First-principles data

When AlB2-type ZrB₂ (space group P6/mmm) (-1.6% biaxial strain in the (11-20) plane) is calculated with PET-OMat-S (machine-learned potential), the volume is 10 Å³/atom. Measurements on unstrained ZrB2 (P6/mmm) find a volume of 10.18 Å³/atom (diffraction).
When zinc-blende BN (+1.2% uniaxial strain along [001]) is calculated with r2SCAN, the volume is 6 Å³/atom. Measurements on unstrained BN (F-43m) find a volume of 5.91 Å³/atom (diffraction).
We ran r2SCAN on IrRu₅ (space group P6̄m2) and found that its volume is 14 Å³/atom.
We ran LDA on cubic CdS (space group F4̄3m) (+0.75% biaxial strain in the (110) plane) and found that its volume is 24 Å³/atom. As measured, unstrained CdS (F-43m) has a volume of 24.81 Å³/atom (diffraction).
When wurtzite AlN (-1% biaxial strain in the (0001) plane) is calculated with LDA, the volume is 10 Å³/atom. Experimentally, unstrained AlN (P63mc) has a volume of 10.43 Å³/atom (diffraction).
We ran EAM (force field) on MoAu (space group Pm-3m) and found that its volume is 17 Å³/atom.
We ran AM05 on rutile SnO2 (space group P42/mnm) (+1.5% biaxial strain in the (001) plane) and found that its volume is 12 Å³/atom. As measured, unstrained SnO2 (P42/mnm) has a volume of 11.92 Å³/atom (diffraction).
When Ti₂Mg (space group P6₃/mmc) is calculated with PBEsol, the volume is 18 Å³/atom.
We ran PBEsol on Si₂N (space group P4₂/mnm) and found that its volume is 20 Å³/atom.
When InAlPAs (space group P3m1) (+1.2% biaxial strain in the (0001) plane) is calculated with PBEsol, the volume is 25 Å³/atom.
When AuCu3-type YPt₃ is calculated with rev-vdW-DF2, the volume is 17 Å³/atom. When it is measured, the volume is 16.93 Å³/atom (diffraction).
We ran r2SCAN on TiWRuC (space group P6̄m2) and found that its volume is 13 Å³/atom.
We ran revPBE+D3 on zinc-blende AlP (space group F-43m) (+0.5% biaxial strain in the (001) plane) and found that its volume is 21 Å³/atom.
We ran LDA on YAu₂ (space group I4/mmm) and found that its volume is 20 Å³/atom.
When MgCNi₃ (space group Pm3̄m) is calculated with PBE, the volume is 11 Å³/atom.
We ran PBEsol on CoCuAl₃ (space group P3m1) and found that its volume is 14 Å³/atom.